DFT results

Compound & Space group & System & Method & Remark & Volume [Å³ per atom] & measured \\
\hline
spinel Si3N4 & - & +0.8% uniaxial strain along [110] & r2SCAN & - & 8.3 & unstrained Si3N4 (P63/m): volume 10.39 Å³/atom (200 K, diffraction) \\
Ba5N4 & #64 & - & SevenNet-0+D3(BJ) (machine-learned potential) & doubtful: it relaxed to a cell whose proportions differ from the given one's by over 8% & 23.5 & - \\
TiNbV2N4 & #123 & -1% biaxial strain in the (110) plane & PBEsol & - & 9.1 & - \\
Ta2Ti2Cu3 & #156 & - & HSE06 & - & 14.9 & - \\